First-principles data

Compound	Symmetry	Method	Log moment slope with log volume	Hydrostatic bulk modulus [GPa]	measured
intermetallic NbCoRh	No. 63	r²SCAN	5.21	209	-
La4PdCu	P4/mcc	r²SCAN	1.52	42.4	-
yttrium iron cobalt boride YFeCo3B	No. 191	r²SCAN	0.91	161	-
CaLa2Mn3O9	P-3c1	r²SCAN+U	0.40	181	-
intermetallic ZrTi2Fe9	No. 166	r²SCAN	0.94	154	-
intermetallic BaMg3Pd	No. 221	r²SCAN	0.26	38.8	-
intermetallic Fe2Ni3Ir2	No. 12	r²SCAN	0.77	234	-
intermetallic RhPt3	No. 221	r²SCAN	9.15	242	-
intermetallic GdPdCd	No. 189	r²SCAN	0.08	86.6	-
intermetallic TiVIr2	No. 63	r²SCAN	4.05	252	-
intermetallic Y3Co3Al	No. 63	r²SCAN	1.82	80.1	-
Sc3ZrSn	P21/m	r²SCAN	1.02	75.6	-
intermetallic Eu2Mn5Al12	No. 166	r²SCAN	0.56	80.7	-
strontium manganese aluminum oxide Sr2MnAlO6	No. 225	r²SCAN+U	0.16	179	-
intermetallic HfMn2	No. 194	r²SCAN	1.44	93.8	-
Ba6RhIn2	P21/c	r²SCAN	0.85	13.9	-
La15In4Al	P4/mmm	r²SCAN	14.9	35.4	-
iron gold oxide Fe3AuO	No. 63	r²SCAN	0.40	157	-
calcium manganese aluminum oxide Ca2MnAlO6	No. 14	r²SCAN+U	0.13	187	-
intermetallic HfMnCo2	No. 123	r²SCAN	0.70	165	-
intermetallic La4CoIn12	No. 229	r²SCAN	12.0	57.4	-
CoAu2F8	C2/m	r²SCAN+U+rVV10	-0.01	65.1	-
intermetallic FeIr5	No. 38	r²SCAN	0.87	329	-
κ-Hf9W4Fe	-	r²SCAN	7.29	144	-
barium iridium oxide Ba6IrO	No. 162	r²SCAN+rVV10	0.81	12.0	-
intermetallic V5Cr4Ga	No. 123	r²SCAN	4.56	123	-
titanium iron palladium antimonide Ti2FePdSb2	No. 122	r²SCAN	15.3	106	-
vanadium(IV) oxide	No. 12	r²SCAN+U	0.47	155	VO2 (monoclinic M1, P21/c): bulk modulus = 213 GPa (300 K, high-pressure powder XRD)
intermetallic Ti5MoAl2	No. 139	r²SCAN	1.08	129	-
Sc2Co2Ga3	C2/m	r²SCAN	9.20	111	-
intermetallic Sc2Mn3Fe	No. 63	r²SCAN	1.23	75.5	-
hafnium iron boride HfFe2B2	No. 139	r²SCAN	1.20	230	-